Measurements on GdRh2 (Fd-3m) find a saturation moment per atom of 2.343 μB (magnetisation in fields up to 50 kOe).
Q: What does r2SCAN+rVV10 give for C15 GdRh2?
A: The net spin moment is 2.34 Bohr magnetons per atom.